Calculated properties

* CsAlF4 (P-62m), Zn substituting for Al, 1 in 6: r2SCAN calculated largest E$_g$ near the Fermi energy 7.361 eV, calculated energy gap between occupied and unoccupied states 0.369 eV
* rhombohedral perovskite lanthanum aluminate, substitutional ruthenium impurity at the aluminum site, doped with 25% ruthenium: M05 (remark: doubtful) calculated largest E$_g$ near the Fermi energy 2.577 eV [expt.: undoped LaAlO3 (R-3c): band gap 5.6 eV (single crystal, optical measurement)]
* Cs$_2$HgClBr$_3$ (Immm): DD-r²SCANH calculated largest E$_g$ near the Fermi energy 3.422 eV, calculated energy gap between occupied and unoccupied states 3.422 eV
* beta2-F6Na2Th, neutral F vacancy defect (12-fold site), 27 atoms per supercell: r²SCAN+D3(BJ) calculated largest E$_g$ near the Fermi energy 5.537 eV, calculated energy gap between occupied and unoccupied states 1.325 eV